Simulation summary

According to GGA-PBE, a neutral S vacancy in Mo2STe3 (space group P3m1) (24-atom cell) (remark: doubtful) has a net magnetic moment of the simulation cell (spin only) of 0.122 μ_B and a largest local spin magnetic moment μ_spin of 0.040 μ_B.
According to PET-MAD-S 1.6 (machine-learned potential), P_Se (next to 3 Pt) in trigonal SnPtSe4 (space group P-3m1, No. 164) (1 in every 16 substituted) (remark: doubtful: it includes the strain energy of another functional's geometry) has a ΔE_sub of 0.84 eV.
According to GGA-PBEsol, monoclinic Hg4Mg3Zn3S4Te6 (space group Pm, No. 6) has an enthalpy of formation of -0.44 eV atom⁻¹.
According to r2SCAN+SOC, V_Nb^0 (site 1 of 2) in hexagonal Ta2Nb3N5 (space group P-6m2, No. 187) (cell size N_atoms = 40) has a density of states N(E) averaged over approximately E_F ± 0.4 eV of 0.198 states/eV per atom.
According to SevenNet-l3i5 (machine-learned potential), the (001) surface of clinocervantite (antimony dioxide) (3.9 Å thick film) has a surface energy of 0.67 J/m².
At the revPBE level, the (001) surface of cubic tin monophosphide (22.4 Å thick film) (remark: doubtful: it includes the strain energy of another functional's geometry) shows a surface energy of 0.35 J/m².
At the SevenNet-l3i5 (machine-learned potential) level, γ-Ca3P2O8 shows a mean atomic volume of 11.8 Å^3/atom. Measurements on it find a volume of 11.42 Å³/atom (diffraction).
According to HSEsol, V_Te^0 (site 3 of 6) in triclinic Hg2ZnTe3 (space group P1, No. 1) (cell size N_atoms = 24) has a theoretical widest DOS gap near the Fermi level E_F of 1.111 eV and a theoretical electronic gap between occupied and empty levels of 1.111 eV.
At the HSE level, GeSi5 (space group P3m1) shows a theoretical widest DOS gap near the Fermi level E_F of 1.240 eV and a theoretical electronic gap between occupied and empty levels of 1.240 eV.
According to r²SCAN, an ultrathin sheet of Hf3ZrS2Se4Te2 has an enthalpy of formation of -1.47 eV atom⁻¹.
According to PET-OMat-S (machine-learned potential), trigonal Ir3NiPt2Cu3 (space group P31m, No. 157) has an enthalpy of formation of 0.03 eV atom⁻¹.
According to RPBE, the (100) surface of orthorhombic V2RuCoSi2 (space group Pmn2_1, No. 31) (5.5 Å thick film) (remark: doubtful: it includes the strain energy of another functional's geometry) has a surface energy of 2.52 J/m².
According to GGA-PBEsol, rhombohedral ZrVC2 (space group R-3m, No. 166) has an enthalpy of formation of -0.63 eV atom⁻¹.
At the PET-OMat-S (machine-learned potential) level, tetragonal Li2MnCoAs2 (space group P-4m2, No. 115) (remark: without LO-TO splitting) shows a highest-frequency Γ mode without LO–TO splitting of 335 1/cm.
At the GGA-PBEsol level, monoclinic AsPNb2O8 (space group Pc, No. 7) shows a mean separation ⟨d⟩ between arsenic and its 3 closest neighbors of 1.887 angstrom and a mean separation ⟨d⟩ between phosphorus and its 3 closest neighbors of 1.682 angstrom.
At the PET-OMAD-S+D3(BJ) (machine-learned potential) level, KNaAl2Te4 (space group I422) shows a mean atomic volume of 27.4 Å^3/atom.
At the PET-OMAD-S (machine-learned potential) level, Si2SnGe (space group P-4m2) shows an elastic Debye temperature θ_D of 334.6 K.
At the r²SCAN level, Bi_V in a sheet of vanadium(IV) sulfide (1 in every 12 substituted) shows a density of states N(E) averaged over approximately E_F ± 0.4 eV of 0.523 states/eV per atom.
According to r2SCAN+rVV10, monoclinic CdSn5S6 (space group Pm, No. 6) has a unit-cell edge length a of 5.956 angstrom, a unit cell dimension b of 3.999 angstrom and a c of 12.08 angstrom.
According to GGA-PBE, trigonal YScInN3 (space group P3m1, No. 156) has a mean atomic volume of 13.0 Å^3/atom.
According to DFT-LDA, V_Al^0 (site 3 of 6) in trigonal Al3As2Sb (space group P3m1, No. 156) (cell size N_atoms = 48) (remark: doubtful) has a net magnetic moment of the simulation cell (spin only) of 0.057 μ_B and a largest local spin magnetic moment μ_spin of 0.005 μ_B.
At the GGA-PBE level, the (001) surface of monoclinic TiGe2O6 (space group C2, No. 5) (17.6 Å thick film) shows an electron affinity (EA) of 4.22 eV.
According to LAK, the (11-20) surface of trigonal CdZnSSe (space group P3m1, No. 156) (8.1 Å thick film) has a theoretical energy band gap of 2.68 eV. In the lab, Cd0.5Zn0.5S0.5Se0.5 (wurtzite, P63mc) shows a band gap of 2.43 eV (film, 300 K, optical transmission).
At the mBJ level, trigonal CdZn2S3 (space group P3m1, No. 156) shows a theoretical widest DOS gap near the Fermi level E_F of 2.873 eV and a theoretical electronic gap between occupied and empty levels of 2.873 eV.